Experiment gives Sn (alpha-Sn, diamond structure, Fd-3m) a highest zone-centre phonon of 197 cm⁻¹ (film, Raman spectroscopy). At the optB88-vdW level, gray tin (tin) (at 1.5 GPa) (remark: without LO-TO splitting) shows a highest Γ-point phonon frequency of 187 1/cm.

At the DFT (PBE) level, monoclinic TaVO5 (Pm, no. 6) (at 1.5 GPa) shows a calculated energy gap of 0.7 eV.

According to DFT-LDA, trigonal vanadium disulfide (VS2) (P-3m1, no. 164) (+3.6% biaxial strain in the (0001) plane) (remark: doubtful: it includes the strain energy of another functional's geometry) has a strain-induced change in total energy of 43.27 meV/atom.

According to Stillinger-Weber (force field), orthorhombic ordered Hg0.5Cd0.5Te (Ima2, no. 46) has a total-energy difference E − E(ordered P-4m2) of 0.008 meV/atom.

According to DFT (PBEsol), tetragonal Fe2Co2Ni (I4mm, no. 107) (+1.2% shear strain between [110] and [001]) has a calculated energy gap of 0.0 eV.

At the AM05 level, hexagonal ZrCo3B2 (P6/mmm, no. 191) (on the lattice of GdCo3B2) shows a DOS near EF (about ±0.2 eV) of 0.563 states/eV per atom and a largest atomic spin magnetic moment of 0.000 μ_B.

According to PW91, monoclinic ZrNbO4 (P21, no. 4) (remark: doubtful) has a DOS near EF (about ±0.4 eV) of 0.407 states/eV per atom.

According to HSE06 hybrid DFT, orthorhombic Al3BSb2As2 (Pmm2, no. 25) has a calculated energy gap of 0.5 eV.

According to DFT (PBE), tetragonal Sr2NbTiO6 (P4/mmm, no. 123) (+1.6% uniaxial strain along [001]) has a volume of 13 Å^3/atom.

According to AM05, WC-type VN (P-6m2) has a lowest ω_opt(Γ) (< 0 if imaginary) of 582.3 1/cm.

According to PBE+D3(BJ), rhombohedral BiVC2 (R3m, no. 160) has a volume of 16 Å^3/atom.

Experimentally, unstrained TiCoSb (C1b half-Heusler, F-43m) has a = 5.883 Å (X-ray powder diffraction). According to DFT (PBE), half-Heusler TiCoSb (F-43m) (-1.2% biaxial strain in the (111) plane) has a lattice constant a of 5.863 Å, a density ρ of 7.535 g cm⁻³, an average nearest-neighbor distance ⟨dNN⟩ of 2.526 Å, a shortest Co–neighbor distance in the first coordination shell of 2.522 Å, a largest Co–ligand distance in the first coordination shell of 2.588 Å and a strain along the (111) plane normal of 1.031 %.